Simulation summary

1. MoGeSi in Fdd2: r²SCAN+rVV10 (remark: doubtful: it includes the strain energy of another functional's geometry) E_form -0.2 eV atom⁻¹
2. MgZn₄S₅ in Imm2, (100) surface, 7.6 Å film: r²SCAN+D4 ionization energy 6.4 eV
3. Fe2P-type BaCl₂, (101̄0) surface, 6.9 Å film: HSE06@PBE theoretical Eg 6.7 eV
4. In₂AlNAs₂ in Imm2, (100) surface, 5.8 Å film: SevenNet-0 (machine-learned potential) surface energy per unit area 0.4 J/m²
5. Hf₂S in P6₃/mmc: DFT (PBEsol) V/N 19 A^3/atom
6. Ga₂AlAs₂Sb in P3m1, Mg_Ga (next to 1 As and 3 Sb), 1 in 8: HSEsol theoretical gap between the highest occupied and lowest unoccupied levels 0.000 eV
7. Cu2Cd3Sn3O8 in C2, neutral Cd-on-Sn antisite (site 1 of 2), 32-atom cell: r2SCAN meta-GGA theoretical widest DOS gap near the Fermi level EF 0.707 eV, theoretical gap between the highest occupied and lowest unoccupied levels 0.707 eV
8. SrPbHfTiO6 in Pmmm: DFT (PBEsol) V/N 13 A^3/atom
9. Sc3In2N5 in C2/m, Cd substituting for In, 25% Cd: DFT (PBE) lattice parameter along the a axis 10.27 angstrom, b 4.585 angstrom, unit-cell edge length c 7.305 angstrom, average of the 6 shortest interatomic distances from the doping site 2.398 angstrom, change in cell volume per atom 0.488 %
10. Al₃PAs₂ in P3m1, (112̄0) surface, 6.0 Å film: HSEsol theoretical Eg 1.0 eV
11. CaHfSi₂ in Amm2, (010) surface, 6.0 Å film: DFT-LDA vacuum work function 3.9 eV
12. Li₃La₃Si₄ in Amm2: DFT (PBE) density of states within about 0.4 eV of the Fermi energy 0.636 states/eV per atom
13. Sn2GeSi in P3m1, Ga substituting for Si (next to 1 Ge and 3 Sn), 1 in 8: DFT (PBEsol) (remark: doubtful) energy of substitution -0.3 eV
14. InGa5Te6 in Cm: SevenNet-0+D3(BJ) (machine-learned potential) softest optical mode frequency at q = 0 (negative if unstable) 30.28 cm⁻¹
15. LiI, (110) film, about 10 Å thick, with Ag for the outermost Li: HSE03 theoretical Eg 2.6 eV
16. GeSe, sheet: DFT (PBEsol) lattice parameter along the a axis 3.942 angstrom, b 4.051 angstrom, geometric thickness (center to center of the outermost atoms) 2.657 angstrom
17. PtCo₂NiAl₄ in P4/mmm: SevenNet-l3i5 (machine-learned potential) bulk modulus K 180 GPa
18. InGa₃Al₂P₂As₄ in P1: DFT (PBEsol) V/N 23 A^3/atom
19. LaLuO3 in P21/m: DFT (PBE) (remark: without LO-TO splitting) ω_max(Γ) 540 cm⁻¹
20. InGaP2 in Pmn21, (100) surface, 6.0 Å film: HSE06@PBE theoretical lowest direct bandgap 1.172 eV [experimental value: bulk InGaP2 (alloy, F-43m): band gap 1.9 eV (295 K)]
21. α-SnS in Pnma, neutral Hᵢ, 32-atom cell, S-rich: DFT-LDA (remark: doubtful: it includes the strain energy of another functional's geometry) formation energy E_f 0.7 eV
22. GaAlAsSb in R3m, neutral Ga_Al, 28-atom cell: DFT (PBE) theoretical gap between the highest occupied and lowest unoccupied levels 0.084 eV
23. BiSb₃Se₂Te₄ in Cm: PET-MAD-S 1.6+D3(BJ) (machine-learned potential) V/N 31 A^3/atom
24. WGeSi in Cm: optB88-vdW density of states within about 0.4 eV of the Fermi energy 0.191 states/eV per atom